{"compound": "Cs2FeBrF6", "space_group": "I4/mmm", "system": "moments aligned ferromagnetically", "method": "LDA+U", "magnetic moment [μB/atom]": 0.50}
{"compound": "MnCoGe (manganese cobalt germanide)", "space_group": "P63/mmc", "method": "HSE", "magnetic moment [μB/atom]": 1.56, "measured": "net moment = 0.927 μB/atom"}
{"compound": "BaSrTiRuO6", "space_group": "F-43m", "system": "uniaxial [111] strain of +3%", "method": "MS-PBEl", "magnetic moment [μB/atom]": 0.20}
{"compound": "Cs3MnO4 (cesium manganese oxide)", "space_group": "I-42m", "system": "keeping the Cs3ReO4 lattice", "method": "PBEsol+U", "magnetic moment [μB/atom]": 0.25}
{"compound": "intermetallic La2Fe17", "space_group": "R-3m", "system": "-1% biaxial strain parallel to (0001)", "method": "r²SCAN", "magnetic moment [μB/atom]": 2.19}
{"compound": "NiCu", "space_group": "Pm-3m", "system": "on the lattice of IrCu", "method": "revTPSS", "magnetic moment [μB/atom]": 0.12}
{"compound": "Ni2Pd", "space_group": "P2/m", "method": "GGA-PBEsol", "magnetic moment [μB/atom]": 0.56}
{"compound": "Sc5Co4Si (scandium cobalt silicide)", "space_group": "P4/mmm", "method": "BLYP+SOC", "magnetic moment [μB/atom]": 0.15}
{"compound": "intermetallic Ta2Mn2Cr3Ru", "space_group": "Pmmm", "method": "LDA", "remark": "doubtful", "magnetic moment [μB/atom]": 0.25}
{"compound": "ordered Ba0.5Sr0.5FeO3", "space_group": "P4/mmm", "system": "strained +2.25% in shear between [001] and [100]", "method": "GGA-PBEsol", "magnetic moment [μB/atom]": 0.72}
{"compound": "Tl2MnAlF7 (thallium manganese aluminum fluoride)", "space_group": "Imma", "method": "PBE+U", "magnetic moment [μB/atom]": 0.00}
{"compound": "Na2Cu2CrTe4 (sodium copper chromium telluride)", "space_group": "C2/m", "method": "GGA-PBEsol", "magnetic moment [μB/atom]": 0.31}
{"compound": "CsVSe2 (cesium vanadium selenide)", "space_group": "C2/c", "system": "(110)-layered antiferromagnetic order", "method": "HSE", "magnetic moment [μB/atom]": 0.00}
{"compound": "intermetallic Rh2Pd7", "space_group": "Fmmm", "method": "LDA", "remark": "doubtful: the smearing may have much effect on the result", "magnetic moment [μB/atom]": 0.00}
{"compound": "MnPSiO", "space_group": "Pmc21", "method": "vdW-DF2", "magnetic moment [μB/atom]": 0.85}
{"compound": "Na2NiSnO4 (sodium nickel tin oxide)", "space_group": "P2/m", "system": "parallel (FM) spin order", "method": "PBEsol+U", "magnetic moment [μB/atom]": 0.25}